Calculated properties

Ge₅S₂Se₄Te₄ (space group P3m1) | rev-vdW-DF2 | calculated E_gap 0.00 eV
gamma′-Co₃Ti, [111] axis strained uniaxially by +1.5% | LDA | magnetic moment 0.00 μ_B/atom
ZnNi5 (space group P-62m) | MACE-MPA-0 (machine-learned potential) | c44 56.45 GPa | Poisson's ratio (Voigt–Reuss–Hill average) 0.326 | longitudinal wave velocity of the polycrystalline aggregate 5.480 km s⁻¹ | transverse wave speed cT in a polycrystalline solid 2.784 km s⁻¹ | Debye characteristic temperature from elastic data 414.1 K
Al₄MnY₂Ge₂ (space group I4/mmm) | optPBE-vdW | formation energy per atom -0.54 eV per atom
Cs4MgCdSn2 (space group Cm) | GGA-PBEsol (remark: doubtful: the gap is so narrow that the bands may be inverted) | CBM effective mass 0.38 m_0
C₆H₁₀N₂O₄ (space group Ibam), at p = 8 GPa | LDA | calculated smallest direct gap 1.440 eV
arsenic pentachloride (space group C2/m) | HSE06+D3 | calculated E_gap 2.30 eV
Pb₅Ge₃O₈ (space group I4mm) | TASK | CBM effective mass 0.39 m_0
Mn3Ir2PdNi6 (space group Pmm2) | GAM | magnetic moment 1.12 μ_B/atom
Zn₃Cd₃S₄Se₂ (space group C2/m) | MACE-MPA-0+D3(BJ) (machine-learned potential) | average volume per atom 18.8 Å3/atom
lithium thioantimonite (space group R3̄), biaxially strained by +2% in the (0001) plane, cell otherwise fixed | LDA | orientationally averaged effective hole mass (harmonic average) 0.917 m_0
TlMgO₆Br (space group P312) | r²SCAN (remark: doubtful: two programs disagree under PBEsol) | theoretical density 6.463 g/cm^3 | nearest-neighbor distance averaged over all atoms 1.879 Å | mean bond length between the Br site and its 6 nearest neighbours 1.801 Å
AgCuC₈As₆ (space group Cm) | GAM | density of states within about 0.4 eV of the Fermi energy 0.236 states/eV per atom
Bi₂Se₂Te (space group Pm) | PET-OMAD-S+D3(BJ) (machine-learned potential) | average volume per atom 28.2 Å3/atom; vs measured: Bi2Se2Te (R-3m): volume 29.43 Å³/atom (diffraction)
Ca₃SrSiGe (space group Pmc2₁) | MACE-MPA-0+D3(BJ) (machine-learned potential) | E − E(Pm ordering) 0.551 meV per atom
Sc2Rh4GaAl (space group P4/mmm) | MACE-MPA-0 (machine-learned potential) (remark: without LO-TO splitting) | highest phonon wavenumber at q = 0 (without LO–TO splitting) 326 1/cm